Simulation summary

| Formula | Symmetry | System | Functional | Remark | Result | experimental value |
|---|---|---|---|---|---|---|
| ThTi2O6 | P-31m, trigonal | - | HSE06 hybrid DFT | - | ε_inf 4.71; min. optical phonon freq. (Γ point) 58 1/cm; top of the phonon spectrum at Γ with the LO–TO correction applied 771 1/cm | - |
| ScHgH | P4/nmm, tetragonal | - | DFT (PBEsol) | - | heat of formation -0.60 eV atom⁻¹ | - |
| Cu2BeZn | P4/mmm, tetragonal | wavelength: 800, thickness: 10 | PBE, from the optical spectrum | - | Drude plasma energy ħω_p 8.43 eV | - |
| Ta2Ni2Ru | I4/mmm | - | r2SCAN meta-GGA | - | volume 14.0 Å3/atom | - |
| TaS3 | P21/m, monoclinic | - | vdW-DF3-opt2 | - | volume 17.9 Å3/atom | TaS3 (C2/m): volume 19.46 Å³/atom (293 K, diffraction) |
| Hf2Re | I4/mmm, tetragonal | wavelength: 800, thickness: 10 | PBEsol, for the best-conducting or the mean polarisation | - | lowest plasmon energy (best-conducting or mean polarization) 21.12 eV | - |
| K2SnSe3 | Cmc21, orthorhombic | - | r2SCAN+rVV10 | - | volume 32.7 Å3/atom | - |
| Al4ZrN5 | R3m, rhombohedral | - | PBEsol, at 300 K with vibrations | - | vibrationally corrected PBEsol equilibrium volume at 300 K 10.96 Å3/atom | - |
| YIrH3 | Pm-3m, cubic | - | DFT (PBEsol) | - | crystal density 9.70 g/cm³; DOS at E_F 0.317 per eV per atom | - |
| YTc2Si2 | I4/mmm, tetragonal | - | r2SCAN meta-GGA | the magnetic order is undecided | highest magnetic moment on any atom 0.21 Bohr magnetons; volume magnetization μ_0M 0.07 T; magnitude of the spin polarisation P at the Fermi energy 23 %; energy gain of the FM state over the most stable alternative spin configuration 1.4 meV per magnetic atom | - |
| NaSnTa2S4 | R-3m, rhombohedral | - | optB86b-vdW | - | net magnetic moment μ 0.00 μB per atom | - |
| Ba3ReN4F | I4/mcm | - | an independent-particle absorption spectrum (r2SCAN, shifted to HSE06's gap) | - | optical birefringence at 589 nm 0.116; real part of the complex refractive index at 589 nm 2.43; calculated optical absorption edge minus bandgap 0.31 eV | - |
| Th2Re3Tc | P63/mmc, hexagonal | - | r2SCAN meta-GGA | - | heat of formation -0.12 eV atom⁻¹ | - |
| BiSn2Se3Br | Cm, monoclinic | - | r2SCAN+rVV10 | - | volume 30.9 Å3/atom | - |
| Al2TeS4 | I4/m, tetragonal | - | r2SCAN+rVV10 | - | crystal density 3.20 g/cm³; decomposition energy ΔE_d (compound minus competing phases) 28 meV/atom; cohesive energy E_c 4.06 eV atom⁻¹ | - |
| Pd2SeI2 | I-4m2 | - | r2SCAN+rVV10 | - | calculated VBM–CBM gap 0.00 eV | - |